Computed values

DFT (r2SCAN) gives ordered Mg₀.₆Zn₀.₄ [P3̄m1] an atomic volume of 19.7 Å3/atom.

DFT-PBEsol gives anti-ThCr2Si2-type BiGd₂O₂ (+0.5% uniaxial strain along [001]) an atomic volume of 20.3 Å3/atom.

DFT (LDA) gives NbNiSn [F4̄3m] (at 4.5 GPa) an atomic volume of 16.6 Å3/atom.

DFT (r2SCAN) predicts that ZnTe [I4/m] has an atomic volume of 34.0 Å3/atom. Measurements on ZnTe (F-43m) find a volume of 28.22 Å³/atom (diffraction).

r²SCAN+D3(BJ) predicts that S₃Ti [Cmcm] (+1.5% biaxial strain in the (010) plane) has an atomic volume of 19.1 Å3/atom. In the lab, unstrained S3Ti (P21/m) shows a volume of 18.12 Å³/atom (293 K, diffraction).

MACE-MPA-0+D3(BJ) (machine-learned potential) predicts that GaLiSTe [Cc] has an atomic volume of 23.8 Å3/atom.

BLYP predicts that BRh [P6̄m2] has an atomic volume of 11.1 Å3/atom.

DFT (LDA) gives monoclinic HfO₂ (at 2 GPa) an atomic volume of 11.0 Å3/atom. Experiment gives HfO2 (P21/c) at ambient pressure a volume of 11.53 Å³/atom (diffraction).

DFT-PBEsol predicts that CuIn₃Ni₂ [P3̄m1] has an atomic volume of 15.3 Å3/atom.

MACE-MPA-0+D3(BJ) (machine-learned potential) predicts that Si2ZrTiO8 [Cmm2] has an atomic volume of 9.6 Å3/atom.

PET-MAD-S 1.6 (machine-learned potential) gives AgHg2BS4 [Pmn21] an atomic volume of 20.8 Å3/atom.

HSEsol+SOC gives SnSi3Ge2N8 [Pm] an atomic volume of 11.8 Å3/atom.

MACE-MPA-0 (machine-learned potential) gives CsKTe [P4₂/mmc] an atomic volume of 53.5 Å3/atom.

vdW-DF gives Ni₂O₄Si spinel an atomic volume of 9.9 Å3/atom. In the lab, it shows a volume of 9.30 Å³/atom (296 K, diffraction).

DFT-PBEsol gives AlPt₂SrTi [I4̄m2] an atomic volume of 19.8 Å3/atom.

HSEsol predicts that LuMo₂Si₂ [I4/mmm] has an atomic volume of 16.7 Å3/atom.

hybrid DFT (HSE06) predicts that Zn3CdAl4As4O4 [P1] has an atomic volume of 17.1 Å3/atom.

SG4 predicts that N₂TiZn [I4̄2d] (+1.5% biaxial strain in the (001) plane) has an atomic volume of 11.9 Å3/atom.

hybrid DFT (HSE06) gives CrB-type GeY [Cmcm] (-1.2% uniaxial strain along [100]) an atomic volume of 22.5 Å3/atom.

DFT-PBEsol gives LaMnSi₂ [Cmcm] an atomic volume of 17.9 Å3/atom. In the lab, it shows a volume of 18.86 Å³/atom (293 K, diffraction).

MACE-MPA-0+D3(BJ) (machine-learned potential) predicts that Sb2Te3 [C2/m] has an atomic volume of 32.3 Å3/atom. Experiment gives Sb2Te3 (R-3m) a volume of 31.24 Å³/atom (diffraction).

DFT-PBEsol predicts that B₂Nb₄SnTe [P6̄m2] (+1.2% uniaxial strain along [11-20]) has an atomic volume of 16.3 Å3/atom.

SCAN predicts that CaSe₃Sr₂ [P3̄m1] has an atomic volume of 29.2 Å3/atom.

r²SCAN+SOC gives FIPb [P4/nmm] an atomic volume of 27.7 Å3/atom. When FIPb (P4/nmm) is measured, the volume is 26.33 Å³/atom (293 K, diffraction).